Computed values

r2SCAN meta-GGA gives HfZnGe$_2$ in P4/nmm a bulk modulus of 115 GPa.

r2SCAN meta-GGA predicts that the (3 3 1) surface of pyrochlore Lu$_2$Sn$_2$O$_7$ (remark: may be polar) has a surface energy of 1.5 J/m2.

r²SCAN+rVV10 gives 2H-NbSe2 in P63/mmc (remark: the magnetic order is undecided) a net moment of 0.3 μB/atom.

r2SCAN meta-GGA gives PbZnF$_6$ in R$\bar{3}$ an energy of formation of -2.3 eV/atom.

r²SCAN+DMFT at 600 K with a fixed double counting gives MnFeB$_3$ in Cmcm a magnetic ions' share of the states at the poorer edge of the gap by DMFT, taken as 0 if there is no gap or a wide band sets it of 0.00 %.

r²SCAN+rVV10 gives the (110) surface of Zn2Sn2As3P in C2 (remark: may be polar) a surface energy of 1.0 J/m2.

r2SCAN meta-GGA gives TiWP$_2$ in P$\bar{6}$m2 a bulk modulus of 189 GPa.

r2SCAN meta-GGA predicts that the (011) surface of TaNbO4 in P21 (remark: may be polar) has a surface energy of 1.3 J/m2.

In experiments on GdFeO3 (Pnma), the density is 7.531 g/cm³ (perovskite, from unit-cell volume). r2SCAN meta-GGA predicts that orthorhombic GdFeO₃ has a density of 7.56 g/cm³, an energy above competing phases of -4 meV/atom and a cohesive energy of 6.20 eV/atom.

r2SCAN meta-GGA gives AgMg$_2$AlS$_4$ in I$\bar{4}$2m a mass that the first step gives off as S of 5.1 %.

r²SCAN+U predicts that CoF$_3$ in C2/c has a net moment of 0.0 μB/atom.

the RPA on the spins' coupling (on r²SCAN+U's orbitals) predicts that CaFeSi$_2$O$_6$ in C2/c (remark: too small to rank the orders) has a lead of parallel spins by the RPA of 0.0 meV per magnetic atom.

the RPA on formation and cohesion (on r²SCAN's orbitals) gives Ta$_2$MoOs in Fm$\bar{3}$m a cohesive energy by the RPA of 8.20 eV per atom and a formation energy by the RPA of -0.407 eV per atom.

r²SCAN+U gives TlCr$_3$O$_8$ in C2/m a shear modulus of 20 GPa and a Young's modulus of 51 GPa.

r²SCAN+DMFT at 600 K with a fixed double counting, paramagnetic predicts that Sc$_3$MgCo$_2$ in P4/mmm (double counting: fixed, kelvin: 600) has a paramagnet's gap by DMFT of 0.0 eV.

r2SCAN meta-GGA predicts that the (1 0 3) surface of ZrCuSiAs in P4/nmm has a surface energy of 1.5 J/m2.

In experiments on ZnGa2S4 (I-4), the density is 3.8 g/cm³ (thiogallate). r2SCAN meta-GGA gives defect chalcopyrite ZnGa2S4 in I-4 a density of 3.77 g/cm³ and a cohesive energy of 3.60 eV/atom.

In the lab, YAsO4 (I41/amd) shows a bulk modulus of 142 GPa (zircon, powder, 300 K, high-pressure XRD). HSE06 hybrid DFT predicts that zircon-type YAsO$_4$ has a bulk modulus in HSE06 of 136 GPa, a shear modulus in HSE06 of 60 GPa and a Young's modulus in HSE06 of 156 GPa.

r2SCAN meta-GGA predicts that the (11-26) surface of UMg3Ni8 in R3m has a surface energy of 1.8 J/m2.

HSE06 hybrid DFT gives Sb2(SO3)2(SO4) in C2/c a volume of 16 Å³/atom.

r²SCAN+rVV10 predicts that ordered GeTe$_{0.5}$Se$_{0.5}$ in Pm has a density of 5.73 g/cm³, an energy above competing phases of 58 meV/atom, a cohesive energy of 3.43 eV/atom and a states at Fermi level of 0.00 per eV per atom.

r2SCAN meta-GGA predicts that TiP$_2$ in Pnma has a net moment of 0.0 μB/atom.

r2SCAN meta-GGA gives the (1 0 0) surface of SrAlSiN$_3$ in P2$_1$ a surface energy of 1.4 J/m2.

r²SCAN+U gives SnVO$_4$ in P$\bar{1}$ a density of 5.98 g/cm³ and an energy above competing phases of 43 meV/atom.

diffusion Monte Carlo on cohesion (with LDA's fixed nodes) gives ScSbTe3 in Pnma a cohesive energy by diffusion Monte Carlo of 3.549 eV per atom.

r2SCAN meta-GGA gives Sr$_2$Au$_3$Ga$_5$ in Ibam a swelling on filling with H of 1.6 %, a mean binding energy of H in the voids of -0.36 eV, a H atoms taken up per formula unit of 1, an energy above rivals once filled with H of 39 meV per atom and a volume that each H atom adds of 3.4 Å³.

r2SCAN meta-GGA predicts that Mg$_2$Pt$_4$Si$_3$ in Cmce has a volume of 16 Å³/atom.

r²SCAN+rVV10 predicts that MgGa2GeN4 in Pmn21 has a density of 5.29 g/cm³, an energy above competing phases of 4 meV/atom and a cohesive energy of 4.64 eV/atom.

r2SCAN meta-GGA gives FeCuAl in P4/nmm a density of 6.57 g/cm³, an energy above competing phases of 26 meV/atom, a cohesive energy of 4.25 eV/atom and a states at Fermi level of 0.45 per eV per atom.

r²SCAN+rVV10 predicts that CuGeAsTe in Pmn21 has a bulk modulus of 66 GPa.

DFT (PBEsol) gives Ti$_3$Tc$_2$Sn in P$\bar{3}$m1 a net moment of 0.0 μB/atom.

r2SCAN meta-GGA gives Zr$_3$Co$_8$Zn in R3m a net moment of 0.8 μB/atom.